Calculated properties

* TiSnSe4 (P2/m), sheet, 1 layer: r²SCAN density of states within about 0.2 eV of the Fermi energy 0.216 states/eV per atom
* Ti2CN (R-3m), P substituting for C, 1 in 7: LDA (remark: doubtful: it includes the strain energy of another functional's geometry) substitutional energy 1.60 eV
* NbCrC (P4/nmm, no. 129): r²SCAN density of states within about 0.2 eV of the Fermi energy 0.523 states/eV per atom
* B1 PbS, (001) slab, slab thickness = 15.1 Å: GGA-PBEsol ionization potential (IP) 4.46 eV; vs expt.: PbS (Fm-3m): ionisation energy 5 eV (photoemission threshold)
* Y4PS3 (Pm-3m, no. 221): GGA-PBE density of states within about 0.4 eV of the Fermi energy 0.369 states/eV per atom, shear modulus (VRH average) 55.04 GPa, VRH-averaged elastic modulus E 137.9 GPa, highest phonon frequency at q = 0 for the cell used in the calculation 300.9 1/cm
* Ta2O5 (Cmmm, no. 65), v(O)⁰ center (site 1 of 3), Ta-rich limit, 28-atom supercell: SevenNet-l3i5 (machine-learned potential) E_form 1.38 eV
* dwornikite (H2NiSO5), v(H)⁰ center, 36-atom simulation cell: GGA-PBE total spin magnetic moment of the cell 7.003 μ_B, largest atomic spin magnetic moment 1.618 μ_B
* Cu2Sb-type MnAlGe (P4/nmm, no. 129), (001) slab, slab thickness = 11.7 Å: GGA-PBEsol density of states within about 0.2 eV of the Fermi energy 0.518 states/eV per atom, largest atomic spin magnetic moment 1.969 μ_B
* Mn2PAsS6, v(Mn)⁰ center in a sheet, 30 atoms per supercell, pure elements as reference: PET-OMat-S (machine-learned potential) E_form 1.35 eV
* ordered W0.5Mo0.5Si2 (Cmme, no. 67): PET-MAD-S 1.6 (machine-learned potential) bulk modulus K 196 GPa
* Al4InAs3Sb2 (Cm, no. 8): PET-MAD-S 1.6 (machine-learned potential) atomic volume 26.5 Å³/atom
* RuFe (Pm-3m, no. 221), (110) slab, slab thickness = 10.5 Å: vdW-DF-cx total magnetic moment per atom 1.54 μB/atom
* AgCu2Sn (Pmn2_1, no. 31), (100) slab, slab thickness = 6.7 Å: GGA-PBEsol density of states within about 0.2 eV of the Fermi energy 0.378 states/eV per atom
* rutile SnO2, (001) slab, slab thickness = 4.8 Å: r²SCAN conduction band minimum below the vacuum level 5.61 eV; vs expt.: SnO2 (P42/mnm): electron affinity 4.8 eV
* BiSbTe3 (C2/m), sheet, 2 layers: PBE+D3 mh* (harmonic average over directions) 0.262 m_0
* Na2LiTlTe3 (P4/mmm, no. 123): GGA-PBEsol enthalpy of formation -0.50 eV atom⁻¹
* ordered Mg3Sb0.5As1.5 (R-3m, no. 166): PET-OMat-S (machine-learned potential) (remark: doubtful: the cell and its end members may not have kept one structure) Mg3As2–Mg3Sb2 mixing energy (Pn-3m endmembers as reference) -0.229 meV/atom
* GaBPAs (P3m1), neutral Ga interstitial, 36-atom cell: r²SCAN maximum displacement of a host atom from its unrelaxed position 1.394 Å
* η-AuSn4 (Ccce, no. 68): GGA-PBEsol atomic volume 24.9 Å³/atom; vs expt.: AuSn4 (Aea2): volume 24.84 Å³/atom (diffraction)
* stishovite (SiO2) (P4_2/mnm, no. 136), (100) slab, slab thickness = 6.4 Å: LDA conduction band minimum below the vacuum level 4.31 eV; vs expt.: SiO2 (amorphous): electron affinity 0.9 eV (298 K)
* PbTe (P6_3/mmc, no. 194), (010) slab, slab thickness = 15.5 Å: r²SCAN specific surface energy 0.29 J/m2
* Ga (R-3m, no. 166): r²SCAN atomic volume 21.6 Å³/atom; vs expt.: Ga (Cmcm): volume 18.68 Å³/atom (257 K, diffraction)
* NbRh (P4/mmm, no. 123): r²SCAN a 2.850 Å, lattice parameter c 3.851 Å, theoretical density 10.40 g/cm3, average nearest-neighbour interatomic distance 2.787 Å, smallest interatomic separation 2.787 Å; vs expt.: a = 2.842, c = 3.809 Å (diffraction)
* Sn2Ge2TeSe3 (Cm): r²SCAN (remark: doubtful) CBM effective mass 0.24 m_0